Ca5Pd9B2Bi2 (P-6m2) | r2SCAN | net magnetization: 0.00 μB/atom
Rb2TlLuF6 (Pc) | HSE06 | net magnetization: 0.00 μB/atom
Na6MnCl8 (Fm-3m) | r2SCAN | net magnetization: 0.00 μB/atom
Li7TbCd2 (P4/mmm) | r2SCAN (remark: 4f moments left out; the magnetic order is undecided) | net magnetization: 0.02 μB/atom
Ba3FeRu2O9 (P6_3/mmc) | r2SCAN | net magnetization: 0.00 μB/atom
NbF4 (I4/mmm) | r²SCAN+rVV10 | net magnetization: 0.00 μB/atom
BeHPO4·5H2O (P1) | r2SCAN | net magnetization: 0.00 μB/atom
TlBa4Cu3O8 (I4/mmm) | r²SCANh | net magnetization: 0.00 μB/atom
TaNbH2Se4 (P-6m2) | r²SCAN+rVV10 | net magnetization: 0.00 μB/atom
Cs2InGaCl6 (Fm-3m) | r²SCAN+rVV10 | net magnetization: 0.00 μB/atom
CsLiBeCl4 (Ama2) | PBE | net magnetization: 0.00 μB/atom
BAsO3 (R3) | r²SCAN+rVV10 | net magnetization: 0.00 μB/atom
NaMgMn2Te4 (I-4) | PBE | net magnetization: 1.12 μB/atom
Heusler Co2FeSn (Fm-3m) | PBE | net magnetization: 1.43 μB/atom [measured: Co2FeSn (Fm-3m): saturation moment per atom = 1.295 μB (film, 5 K, magnetometry)]
Cu3ScSe3 (P-31m) | r2SCAN | net magnetization: 0.00 μB/atom
KMoO3 (Pm-3m) | rev-vdW-DF2 | net magnetization: 0.00 μB/atom
NaMnP (P4/nmm) | HSE06 | net magnetization: 0.00 μB/atom
YAuTe2 (Pnnm) | r²SCAN+rVV10 | net magnetization: 0.00 μB/atom
Mn2SiO5 (C2/c) | r2SCAN | net magnetization: 0.00 μB/atom
K15Gd2Bi3 (P-3m1) | r2SCAN | net magnetization: 0.71 μB/atom
Bi4O5Se (P-1) | r²SCAN+rVV10 | net magnetization: 0.00 μB/atom
SrCoRhSi2 (P4/nmm) | r2SCAN | net magnetization: 0.08 μB/atom
Li2AlB (F-43m) | PBE | net magnetization: 0.00 μB/atom
ReSbO6 (Ima2) | r2SCAN | net magnetization: 0.00 μB/atom
KAl2PS6 (I4cm) | r2SCAN | net magnetization: 0.00 μB/atom
Rb2Au3In (Pmma) | PBE | net magnetization: 0.00 μB/atom
PbSO4 (P-3m1) | PBE | net magnetization: 0.00 μB/atom
Ta2WOs (F-43m) | PBE | net magnetization: 0.00 μB/atom
zinc-blende BAs | HSE06 | net magnetization: 0.00 μB/atom
U3Ir2Si4 (P-62m) | r2SCAN | net magnetization: 0.00 μB/atom
CuAl3Te5 (C222_1) | r²SCAN+rVV10 | net magnetization: 0.00 μB/atom
chalcopyrite MgSiAs2 | r²SCAN+rVV10 | net magnetization: 0.00 μB/atom